Calculated properties

r²SCAN predicts that LiZn5F12 (space group Cmmm) has a V/N of 11 Å^3/atom. r²SCAN predicts that monoclinic Au6GaSn2 (space group C2/m, #12) has a V/N of 21 Å^3/atom. r2SCAN+rVV10 predicts that Cs2SrCaSb2 (space group P-4m2) has a V/N of 45 Å^3/atom. r²SCAN gives cubic VCrRuGe (space group F-43m, #216) a V/N of 13 Å^3/atom. r2SCAN+U+rVV10 predicts that CrHBr4 (space group C2/c) has a V/N of 28 Å^3/atom. r²SCAN predicts that orthorhombic YNiZn2 (space group Cmcm, #63) has a V/N of 17 Å^3/atom. r2SCAN+rVV10 gives RbKNaBr3 (space group P21/m) a V/N of 34 Å^3/atom. r²SCAN predicts that LuCo2Ge2 (space group I4/mmm) has a V/N of 15 Å^3/atom. r²SCAN predicts that tetragonal ScNi5P (space group P4/mmm, #123) has a V/N of 12 Å^3/atom. Measurements on C4H17N2O12P3Zn2 (Pc) find a volume of 9.29 Å³/atom (295 K, diffraction). r2SCAN+rVV10 predicts that monoclinic C4H17N2O12P3Zn2 (space group Pc, #7) has a V/N of 9 Å^3/atom. r²SCAN predicts that cubic La4Ge3 (space group I-43d, #220) has a V/N of 30 Å^3/atom. r2SCAN+rVV10 gives monoclinic Fr2MnVS4 (space group C2/c, #15) a V/N of 31 Å^3/atom. r2SCAN+rVV10 predicts that rhombohedral Na3Li3HgBr8 (space group R-3m, #166) has a V/N of 24 Å^3/atom. r²SCAN gives tetragonal Dy2ReO5 (space group I4/m, #87) a V/N of 13 Å^3/atom. r²SCAN gives tetragonal LaAu2InSn (space group P4/nmm, #129) a V/N of 24 Å^3/atom. r2SCAN+rVV10 predicts that monoclinic C12H6CdF2N2O4 (space group C2/c, #15) has a V/N of 10 Å^3/atom. r²SCAN gives tetragonal Ti5NbRh2 (space group I4/mmm, #139) a V/N of 16 Å^3/atom. r²SCAN predicts that AgCu2SiF8 (space group P-1) has a V/N of 12 Å^3/atom. r²SCAN gives monoclinic V2NiGe (space group P2_1/m, #11) a V/N of 13 Å^3/atom. r²SCAN predicts that orthorhombic Mg13Ga3 (space group Amm2, #38) has a V/N of 21 Å^3/atom. r²SCAN predicts that Sc3NiZn (space group Cmcm) has a V/N of 19 Å^3/atom. r²SCAN predicts that cubic ScCuSn (space group F-43m, #216) has a V/N of 20 Å^3/atom. r2SCAN+U predicts that monoclinic RbTl2WF6 (space group C2/m, #12) has a V/N of 19 Å^3/atom. r²SCAN gives orthorhombic Co2Ni3As2 (space group Ibam, #72) a V/N of 12 Å^3/atom. r2SCAN+rVV10 gives orthorhombic Cs3RhO3 (space group Cmcm, #63) a V/N of 25 Å^3/atom. r²SCAN predicts that Cu6VWSe8 (space group F-43m) has a V/N of 22 Å^3/atom. r²SCAN gives monoclinic SrCuZnF6 (space group C2, #5) a V/N of 14 Å^3/atom. Experimentally, C4H4ILiO5 (P21/c) has a volume of 12.97 Å³/atom (295 K, diffraction). r2SCAN+rVV10 gives C4H4ILiO5 (space group P21/c) a V/N of 12 Å^3/atom. r²SCAN predicts that monoclinic K4AuBi (space group C2/c, #15) has a V/N of 40 Å^3/atom. r²SCAN predicts that orthorhombic Mg2Pt5Ge (space group Pbam, #55) has a V/N of 15 Å^3/atom. r²SCAN gives monoclinic Ba2Pt5Si4 (space group C2/m, #12) a V/N of 21 Å^3/atom. r²SCAN predicts that orthorhombic Np2Rh3Ir3 (space group Pmmm, #47) has a V/N of 16 Å^3/atom.